Calculated properties

formula  space group  case  theory  remark  result  lab value
monoclinic CaYTeSe  Cm, #8  -  GGA-PBEsol  -  density of states N(E) averaged over approximately E$_{F}$ ± 0.4 eV 0.390 states/eV per atom  -
trigonal LaCoPoO$_{6}$  P312, #149  +4.5% biaxial strain in the (0001) plane, other dimensions held  HSE06  -  calculated band gap 2.38 eV  -
trigonal In$_{2}$NP  P3m1, #156  -1.5% biaxial strain in the (0001) plane  GGA-PBEsol  -  V/N 19.7 Å³/atom  -
Mg2Cd2S3Te  R3m  -  HSE06  -  calculated minimum vertical band gap 1.423 eV  -
Sr2GeSe4  Ama2  -0.75% biaxial strain in the (001) plane  HSE06  -  calculated band gap 2.70 eV  unstrained Sr2GeSe4 (Ama2): band gap = 2.0 eV (optical)
trigonal Ti$_{6}$O (titanium oxide)  P-31m, #162  -  PET-OMAD-S (machine-learned potential)  without LO-TO splitting  maximum zone-center phonon frequency (no LO-TO splitting) 492 1/cm  -
Rb2ZrF4Cl2  C2/m  -  HSE06  without LO-TO splitting  maximum zone-center phonon frequency (no LO-TO splitting) 564 1/cm  -
hexagonal ScNiZn$_{4}$ intermetallic  P-6m2, #187  -  MACE-MPA-0 (machine-learned potential)  without LO-TO splitting  maximum zone-center phonon frequency (no LO-TO splitting) 294 1/cm  -
stannite CZGeSe  -  +3.6% shear strain between [001] and [100]  CAM-B3LYP  -  calculated band gap 3.36 eV  unstrained Cu2ZnGeSe4 (I-4): band gap = 1.38 eV (powder, diffuse reflectance)
tetragonal FrNa$_{2}$AsS$_{4}$  I-42m, #121  +0.75% biaxial strain in the (100) plane  r2SCANh  -  calculated minimum vertical band gap 3.224 eV  -
cubic MgYAuGa intermetallic  F-43m, #216  -  WC  -  V/N 19.9 Å³/atom  -
tetragonal LaGeS  P4/nmm, #129  -  HISS  -  calculated band gap 0.00 eV  -
monoclinic NaCd$_{2}$ScSe$_{3}$S  Cm, #8  -  r²SCAN  -  mean Sc-site bond distance (CN = 4) 2.534 Å  -
orthorhombic As$_{2}$Te$_{2}$Se  Immm, #71  -  GGA-PBEsol  -  heat of formation 0.02 eV/atom  -
tetragonal Y$_{4}$Au$_{3}$Li intermetallic  P4/mmm, #123  -  GGA-PBEsol  without LO-TO splitting  maximum zone-center phonon frequency (no LO-TO splitting) 329 1/cm  -
orthorhombic barium trisulfide  Cmcm, #63  on the lattice of BaSe3  LDA  -  calculated minimum vertical band gap 0.816 eV  BaS3 (P-421m): optical gap = 2.6 eV (give or take 0.1, at room temperature, from a Tauc plot of transmittance, on a polycrystalline film)
anatase-type zirconium(IV) oxide  -  +1.2% biaxial strain in the (110) plane  r²SCAN  -  strain energy per atom 2.140 meV atom⁻¹; average in-plane normal stress (+ tensile, − compressive) 2.111 GPa  -
tetragonal Pd$_{2}$AuZn$_{3}$ intermetallic  P4/mmm, #123  at 10 GPa  OFR2  -  V/N 13.5 Å³/atom  -
LaPdGaSn  R3m  -  HSE06  -  density of states N(E) averaged over approximately E$_{F}$ ± 0.2 eV 0.378 states/eV per atom; average electron speed at the Fermi level 6.812 10⁵ m/s  -
orthorhombic BaAu$_{2}$P$_{4}$ (barium gold phosphide)  Fddd, #70  -1% biaxial strain in the (010) plane  evGW0@r2SCAN  -  calculated minimum vertical band gap 1.254 eV  -
Zr2Zn3Al  Pmm2  -  SevenNet-0 (machine-learned potential)  -  heat of formation -0.36 eV/atom  -
cubic HfNb$_{3}$ intermetallic  Fm-3m, #225  -  MACE-MPA-0 (machine-learned potential)  without LO-TO splitting  maximum zone-center phonon frequency (no LO-TO splitting) 171 1/cm  -
Mg3SSeTe  Cm  -  LDA  -  calculated minimum vertical band gap 1.844 eV  -
GeSi10C  P3m1  -  GFN1-xTB (tight binding)  -  V/N 20.3 Å³/atom  -